crystal & symmetry & case & experiment & method & remark & result \\
\hline
ScVTa2O8 & P2 & +3% isotropic strain within the (001) plane & - & r²SCAN & - & largest spin moment on one atom 1.840 μB; energy relative to the unstrained cell 19.87 meV/atom; mean in-plane stress, positive in tension 9.271 GPa \\
Fe2InSi & P4/mmm & spins alternating (110) planes & - & PBEsol+SOC & - & largest spin moment on one atom 0.001 μB; energy relative to the ferromagnetic start 16.46 meV per Fe atom \\
double perovskite Sr2CrSbO6 & C2/m & up-up-down spin configuration & Sr2CrSbO6 (P-1): ordered moment = 2.368 μB (for Cr, 2 K, neutron powder diffraction) & AM05+U & - & largest spin moment on one atom 2.890 μB; energy relative to the parallel start 3.551 meV per Cr atom \\
MgV5O12 & C2 & +2% [100] uniaxial strain, lateral dimensions fixed & - & HSE06 & - & largest spin moment on one atom 2.207 μB; energy relative to the unstrained cell 1.798 meV/atom; uniaxial stress, positive in tension 2.082 GPa \\
KNdO2 & R-3m & - & - & HSE06 & - & largest spin moment on one atom 2.882 μB \\
BaNiTe2O8 & R-3 & - & - & r²SCAN & - & largest spin moment on one atom 1.665 μB; median energy of the optical transitions 7.868 eV \\
Mn2CrGeS6 & R3 & - & - & HISS & - & largest spin moment on one atom 3.943 μB \\
Cs2KCrF6 & Fm-3m & - & - & MS-B86bl & - & largest spin moment on one atom 2.866 μB \\
Li3CuF6 & R3 & - & - & GGA-PBEsol & - & largest spin moment on one atom 1.065 μB \\
VSb3Te8 & R-3m & - & - & HSE06+D3(BJ) & - & largest spin moment on one atom 2.098 μB \\
Sr4Hf3RuO12 & P4/mmm & - & - & HSE06 & - & largest spin moment on one atom 1.648 μB \\
RuF2Cl2 & Cmmm & - & - & LDA & not the ground state & largest spin moment on one atom 0.898 μB \\
Sm2ZnSi & P4/mmm & - & - & PBEsol+SOC & - & largest spin moment on one atom 5.404 μB; largest orbital moment on one atom, in size 1.694 μB \\
MnNbSe3 & P21/m & - & - & HISS & - & largest spin moment on one atom 4.204 μB \\
VPbO2 & R-3m & - & - & GGA-PBEsol & doubtful: two programs disagree under PBEsol & largest spin moment on one atom 1.667 μB \\
LaDyCu2Si2 & P-3m1 & - & - & r²SCAN+SOC & - & largest spin moment on one atom 4.569 μB; largest orbital moment on one atom, in size 0.953 μB \\